Compound & Space group & System & Theory & Remark & Result & observed \\
\hline
chalcopyrite GaAlP$_{2}$ & - & - & r2SCANh & - & formation energy -0.66 eV/atom & - \\
HgPtF4 & I4/mcm & - & r²SCAN & - & ρ$_{calc}$ 9.24 g/cm3; E$_{compound}$ − E$_{competing}$ phases 95 meV per atom; E$_{coh}$ 2.98 eV/atom & - \\
CeMoIr$_{4}$Si$_{2}$ & Immm & - & r²SCAN & - & net magnetization 0.00 Bohr magnetons per atom & - \\
LiCuO2 & P21/c & - & HSEsol & - & net magnetization 0.00 Bohr magnetons per atom & - \\
CsClO$_{3}$ & R3m & - & r2SCAN+rVV10 & - & atomic volume 18.7 Å^3/atom & volume = 19.67 Å³/atom (298 K, diffraction) \\
LaEuHf2N4 & R-3m & - & r²SCAN & - & atomic volume 14.0 Å^3/atom & - \\
Y$_{3}$Pt$_{4}$Si$_{4}$ & Immm & - & r²SCAN & - & min. plasma freq. over all directions 3.16 eV; maximum plasma frequency over all directions 4.11 eV; rms Fermi velocity 4.07 10⁵ m/s; ρλ product 15.5 10⁻¹⁶ Ω m²; ρ$_{0λ}$ along the optimal transport axis 12.4 10⁻¹⁶ Ω m²; (ρλ)_max (worst axis) 24.3 10⁻¹⁶ Ω m² & - \\
SrLa$_{2}$I$_{6}$ & Fmmm & treated as non-magnetic & r2SCAN+rVV10 & - & atomic volume 37.0 Å^3/atom & - \\
NaZnBi & P4/nmm & - & PBE & - & atomic volume 26.9 Å^3/atom & - \\
CoFe$_{2}$Se$_{4}$ & Pban & - & r²SCAN & - & atomic volume 24.5 Å^3/atom & - \\
Cs$_{3}$FeF$_{6}$ & Fm$\bar{3}$m & - & r2SCAN+U & - & largest site-resolved magnetic moment 4.09 Bohr magnetons; saturation magnetisation μ_0M_s 0.00 T; E(lowest non-FM order) − E(FM) -1 meV per magnetic atom & - \\
HfIrGe & P$\bar{6}$2m & - & PBEsol & - & net magnetization 0.00 Bohr magnetons per atom & - \\
Lu$_{3}$Ni & Pnma & - & PBE & - & atomic volume 24.0 Å^3/atom & - \\
HgGa$_{4}$P$_{4}$Se & R3m & - & HSE06 & - & calculated energy gap 1.64 eV & - \\
PdPt3S4 & P42/m & - & r2SCAN+rVV10 & - & net magnetization 0.00 Bohr magnetons per atom & - \\
Tl$_{2}$ZnBr$_{4}$ & P2$_{1}$/m & - & r²SCAN & - & clamped-ion permittivity ε$_{∞}$ computed with the r2SCAN functional 4.18 & - \\
Na$_{2}$CoGeO$_{4}$ & Pmn2$_{1}$ & - & r2SCAN+U & the magnetic order is undecided & largest site-resolved magnetic moment 2.49 Bohr magnetons; saturation magnetisation μ_0M_s 0.33 T; E(lowest non-FM order) − E(FM) 0.0 meV per magnetic atom & Na2CoGeO4 (phase not stated): ordered moment = 3 μB (for Co, 1.2 K) \\
BaPbTeO$_{6}$ & P$\bar{6}$c2 & - & r²SCAN & - & atomic volume 16.6 Å^3/atom & - \\
Ca$_{4}$Rh$_{7}$As$_{6}$ & Im$\bar{3}$m & - & PBE & - & formation energy -0.82 eV/atom & - \\
Li$_{2}$EuGeS$_{4}$ & I$\bar{4}$2m & - & r²SCAN & - & net magnetization 0.00 Bohr magnetons per atom & - \\
Cs$_{3}$GdS$_{6}$ & R32 & - & PBE & - & largest site-resolved magnetic moment 6.86 Bohr magnetons; saturation magnetisation μ_0M_s 0.20 T; E(lowest non-FM order) − E(FM) 0.0 meV per magnetic atom & - \\
RaBa2Cl6 & P-3m1 & - & HSE06 & - & calculated energy gap 6.73 eV & - \\
LiMg$_{2}$CuGe$_{2}$ & P$\bar{4}$m2 & - & r²SCAN & - & ρ$_{calc}$ 4.39 g/cm3; E$_{coh}$ 3.01 eV/atom; density of states at the Fermi level 0.268 per eV per atom & - \\
Ba$_{2}$HfSnO$_{6}$ & Fm$\bar{3}$m & - & GW (G₀W₀@r2SCAN) & - & calculated energy gap 6.35 eV & - \\